First-principles data

Al2YLuO6 [Fm-3m] (on the lattice of LaYAl2O6) was studied in PBEsol, where its avg. NN distance rNN equals 2.018 Å and its ⟨d⟩ from the Lu site to its 12 NNs equals 2.635 Å.
Gd3Co6Al2 [Im-3m] was studied in PBE+U, where its magnetization M equals 1.56 μB per atom.
FeBi2ScO6 [R3] (+2% biaxial strain in the (0001) plane) was studied in PBEsol (remark: doubtful), where its electron effective mass m* equals 3.78 mₑ.
Within HSE03, BeGeAs2 [R3m] (on the lattice of BeSnAs2) is found to have a calculated band gap Eg of 0.00 eV.
Within PBEsol, ZrHfSr2O6 [P4/m] is found to have a mass per unit volume of 6.588 g/cm3, an avg. NN distance rNN of 2.176 Å, an a of 5.731 Å, a cell parameter along the c axis of 4.151 Å and a ⟨d⟩ from the Zr site to its 6 NNs of 2.082 Å.
SnSr6GeO2 [Pmma] (Pmma order with 33% unlike pairs) was studied in SevenNet-l3i5 (machine-learned potential), where its energy relative to the Imm2 ordering equals 1.049 meV atom⁻¹.
Within MS2, a sheet of GeBiSbS4 (remark: doubtful) is found to have a conduction band minimum below the vacuum level of 5.15 eV.
CoMnS2 [R-3m] (-1% uniaxial strain along [0001]) was studied in TPSS, where its magnetization M equals 1.39 μB per atom.
Within PBE, NiPd2CoGe4 [Pm] is found to have a heat of formation of -0.36 eV/atom.
GeTe [Pnma] was studied in rVV10, where its volume per atom equals 29.1 Å^3/atom. Experimentally, GeTe (Fm-3m) has a volume of 26.81 Å³/atom (diffraction).
V3Ga3N8 [P-6] (-1.5% uniaxial strain along [0001]) was studied in MACE-MPA-0 (machine-learned potential), where its strain energy equals 1.725 meV atom⁻¹ and its σ (uniaxial, tension positive) equals -2.744 GPa.
Nb3Ca2NaO10 [P4/mmm] was studied in PW91, where its calculated smallest direct gap equals 1.906 eV.